DFT results

At the DFT-r2SCAN level, Ta2SnO6 (C2/m) (-2.4% biaxial strain in the (001) plane) shows an electron effective mass of 0.97 m₀.
According to r²SCAN+D3(BJ), 1T-silicon ditelluride (+2.4% strain applied along the [1-100] axis) has a lattice parameter a of 3.835 Å, a length of lattice vector c of 6.711 Å, a density of 5.608 g/cm^3, a nearest-neighbor distance averaged over all atoms of 2.706 Å, a minimum distance from Si to its nearest neighbors of 2.706 Å and a longest Si bond length in the first coordination shell of 2.736 Å. As measured, unstrained SiTe2 (phase not stated) has a density of 4.39 g/cm³.
At the HSEsol level, Sc₅Sb₄Te (I4/m) shows a DOS near E_F (about ±0.2 eV) of 0.206 states/eV per atom.
At the DFT (LDA) level, A15 SnTa₃ shows a DOS near E_F (about ±0.2 eV) of 1.215 states/eV per atom.
At the DFT-HSE06 level, CaMnSb2 (P4/nmm) shows a magnetization M of 0.00 μB/atom.
At the DFT-PBEsol level, Co₉FeTi₂ (P4/mmm) shows a lowest q = 0 optical phonon frequency ν_opt (minus sign if imaginary) of 108.4 cm-1.
According to DFT-r2SCAN, ZrBaN₂ (R-3m) has a lattice parameter a of 3.416 Å, a length of lattice vector c of 18.91 Å, a density of 6.688 g/cm^3, a nearest-neighbor distance averaged over all atoms of 2.419 Å, a minimum distance from N to its nearest neighbors of 2.292 Å and a longest N bond length in the first coordination shell of 2.292 Å.
According to HISS, Co2Fe2Ni3 (Cm) (on the lattice of Co2Pd2Ni3) has a magnetization M of 1.80 μB/atom.
According to rVV10, C₂H₁₂In₂N₂ (P2₁/c) has a reciprocal of the direction-averaged inverse hole effective mass of 1.502 m₀.
At the GAM level, AgNi2IO6 (R3) (+2% biaxial strain in the (0001) plane) (remark: not the ground state) shows a maximum site-projected spin moment of 1.547 Bohr magnetons.
At the WC level, beta1-AlCu₃ (Fm-3m) (biaxial ε_∥ = +1.5%, (110) plane) shows a mean atomic volume of 12.2 Å³/atom.
According to LAK, Zn4P6N12S (I-43m) has a calculated lowest direct bandgap of 5.118 eV.
At the DFT-r2SCAN level, rock-salt GaN (Fm-3m) shows a density of 7.416 g/cm^3, a nearest-neighbor distance averaged over all atoms of 2.108 Å, a lattice parameter a of 4.217 Å and an average nearest-neighbor distance at the 6-coordinate N site of 2.108 Å. When GaN (P63mc) is measured, the density is 6.15 g/cm³ (298 K).
According to DFT-PBEsol, LaSeCl (Pnma) has a calculated bandgap of 1.14 eV.
According to mBEEF, LiIr2AgO6 (R3) has a formation energy of -0.78 eV atom⁻¹.
According to HSE06+D3, C₄H₄Cl₂HgN₂O (P2₁/c) (under 6 GPa pressure) has a calculated bandgap of 3.60 eV.
At the PET-OMat-S (machine-learned potential) level, Y₄La (Cmmm) shows a formation energy of 0.04 eV atom⁻¹.
According to DFT-PBEsol, cubic cesium manganese trichloride ((001) in-plane biaxial strain of +3%, no out-of-plane cell relaxation) has a maximum site-projected spin moment of 4.357 Bohr magnetons, a magnetocrystalline anisotropy energy (positive for an easy axis) of -0.003 meV per atom, a MCA energy density (+ easy axis, − easy plane) of -0.018 MJ/m³, an orbital part of the moment on the most strongly magnetic element of 0.004 Bohr magnetons, an E(ε) − E(0) of 10.68 meV per atom and a mean in-plane normal stress in the tension-positive convention of 2.219 GPa.
At the rev-vdW-DF2 level, Al₃Cu₂Ru (P-3m1) shows a DOS near E_F (about ±0.2 eV) of 0.309 states/eV per atom.
According to HSEsol, L21 AlCo₂Nb has a magnetization M of 0.50 μB/atom. As measured, AlCo2Nb (Fm-3m) has a saturation moment per atom of 0.338 μB (L2_1).
At the DFT-r2SCAN level, NbVN2 (Pmm2) shows a longest N bond length in the first coordination shell of 2.181 Å.
At the PET-MAD-S 1.6 (machine-learned potential) level, W₃Ta₂C₂N₃ (Amm2) (biaxial ε_∥ = -4.5%, (010) plane) shows a mean atomic volume of 9.9 Å³/atom.
According to DFT-PBEsol, rock-salt cadmium sulphide (biaxial ε_∥ = +3.6%, (111) plane) has a mean atomic volume of 20.4 Å³/atom. In experiments on unstrained CdS (F-43m), the volume is 24.81 Å³/atom (diffraction).
According to DFT-PBEsol, In₂Cu₂Pt₂TiHf (I-4) has a mean atomic volume of 16.7 Å³/atom.